Calculated properties

We ran PET-OMAD-S (machine-learned potential) on Zr₂AuC (No. 194) and found that its volume per atom is 16.5 Å³/atom. When Na₂CoSnI₆ (No. 146) is calculated with r2SCAN meta-GGA (remark: doubtful), the volume per atom is 36.3 Å³/atom. When CaAgBi (No. 186) is calculated with DFT (PBEsol), the volume per atom is 25.6 Å³/atom. When HfCoZn (Cmcm) is calculated with OFR2, the volume per atom is 14.5 Å³/atom. When Y2O2Te (I4/mmm) is calculated with DFT (PBEsol), the volume per atom is 18.6 Å³/atom. When hexagonal Fe₃Sn (-1.2% isotropic strain within the (0001) plane) is calculated with SCAN+rVV10, the volume per atom is 13.6 Å³/atom. In experiments on unstrained Fe3Sn (P63/mmc), the volume is 13.98 Å³/atom (diffraction). We ran mBEEF on ZrTiMn₄ (No. 216) (remark: doubtful) and found that its volume per atom is 13.8 Å³/atom. We ran PET-OMAD-S (machine-learned potential) on In₅GaAl₂O₁₂ (No. 1) (+3% isotropic strain within the (100) plane) and found that its volume per atom is 11.9 Å³/atom. We ran PET-MAD-S 1.6 (machine-learned potential) on Pb₂H₂O₂ClBr (No. 156) and found that its volume per atom is 19.6 Å³/atom. When CaCu4As2 (R-3m) is calculated with PET-OMAD-S (machine-learned potential), the volume per atom is 15.5 Å³/atom. When Nb₃Ru₆InGa₂ (No. 71) is calculated with r2SCAN+SOC, the volume per atom is 15.0 Å³/atom. When Ba₂GaTaO₆ (No. 225) is calculated with r2SCAN meta-GGA, the volume per atom is 13.1 Å³/atom.